DFT results

bütschliite K2CaC2O6, under biaxial strain of -1.5% in the (0001) plane, other dimensions fixed
functional: SCAN
strain energy: 3.877 meV atom⁻¹
average in-plane stress (tensile positive): -2.877 GPa

rutile ZnF2 (P42/mnm), -0.8% uniaxial strain along [100]
functional: PBEsol
low-frequency dielectric constant: 8

BaFe2S3 (Cmcm)
functional: PBEsol
mean atomic volume: 19 Å³/atom
experiment: volume 21.70 Å³/atom (diffraction)

Ga2TeSe (P-6m2)
functional: LDA
bulk modulus K: 32 GPa

VFeP2S6 (C2), at 2 gigapascals
functional: r2SCAN
magnetic moment per atom: 0.1 μB per atom

Co2Cu3 (R-3m), +3% biaxial strain in the (0001) plane, other dimensions held
functional: LDA
magnetic moment per atom: 0.6 μB per atom

CdZnS2 (P3m1), +3% equibiaxial strain in (11-20)
functional: PBEsol
hole effective mass (harmonic mean over directions): 0.405 m_0
strain energy: 12.91 meV atom⁻¹
average in-plane stress (tensile positive): 3.298 GPa

Li2Ag4ZnPb (R-3m), -2.4% biaxial strain in the (0001) plane
functional: PBE
a: 4.514 Å
cell parameter along the c axis: 23.80 Å
density: 8.515 g/cm3
⟨d_NN⟩: 2.715 Å
minimum distance from Zn to its nearest neighbors: 2.645 Å
maximum first-shell bond length around zinc: 2.736 Å

Fe6TeSe5 (R3), at 2 gigapascals
functional: PET-OMat-S (machine-learned potential)
remark: doubtful: it relaxed to a cell whose proportions differ from the given one's by over 8%
mean atomic volume: 16 Å³/atom

VPtSSe3 (P3m1)
functional: PBE+D3(BJ)
a: 3.557 Å
cell parameter along the c axis: 10.54 Å
density: 7.403 g/cm3
⟨d_NN⟩: 2.473 Å
minimum distance from Pt to its nearest neighbors: 2.401 Å
maximum first-shell bond length around platinum: 2.479 Å

orthorhombic GeS (Pnma), +2% uniaxial strain along [010]
functional: HSE06@PBE
calculated lowest direct bandgap: 1.857 eV
experiment: unstrained GeS (Pnma): smallest direct gap 1.59 eV (single crystal, 295 K, photoreflectance)

AgCuIn (Imma)
functional: r2SCAN+rVV10
remark: doubtful: it includes the strain energy of another functional's geometry
formation enthalpy: 0.0 eV atom⁻¹

RuNi5Cu2Al8 (Cmmm)
functional: PBEsol
formation enthalpy: -0.6 eV atom⁻¹

SnGeSiS6 (Cc), at 1 gigapascals
functional: PBE
mean atomic volume: 25 Å³/atom

LiInO2 (I41/amd), +2.4% biaxial strain in the (001) plane, other dimensions held
functional: PBE
⟨d_NN⟩: 2.207 Å
minimum distance from Li to its nearest neighbors: 2.248 Å
maximum first-shell bond length around lithium: 2.248 Å

GaAl (Cm), +4.5% shear strain between [001] and [010]
functional: WC
N(E) within ~0.2 eV of E_F: 0.389 states/eV per atom
strain energy: 2.671 meV atom⁻¹
tangential stress: 0.909 GPa

Fe2CoNi (P4/mmm), -0.5% equibiaxial strain in (100)
functional: PET-OMat-S (machine-learned potential)
mean atomic volume: 11 Å³/atom

TaVO5 (Pmn21), -0.8% equibiaxial strain in (010)
functional: r2SCAN+D3(BJ)
strain energy: 1.957 meV atom⁻¹
average in-plane stress (tensile positive): -3.028 GPa

Ag2CoSn (Fm-3m)
functional: LDA
N(E) within ~0.2 eV of E_F: 1.517 states/eV per atom
mean carrier speed at the Fermi energy: 1.932 10⁵ m/s
degree of spin polarisation around E_F: -79.12 %
largest atomic spin magnetic moment: 1.527 μB

SnGe2Si (Cm), R3m order with 75% unlike pairs
functional: revTPSS
calculated energy gap: 0.0 eV

CsLi6BiO6 (R-3m)
functional: PBE0@PBE
calculated energy gap: 3.7 eV

PtAgCu3 (Cm)
functional: PBE
N(E) within ~0.2 eV of E_F: 0.338 states/eV per atom

Au2In (P63/mmc)
functional: PBE
N(E) within ~0.2 eV of E_F: 0.238 states/eV per atom

tetragonal Cu2S, ε_[110] = -1%, uniaxial
functional: PBEsol
average electron effective mass: 0.29 m_0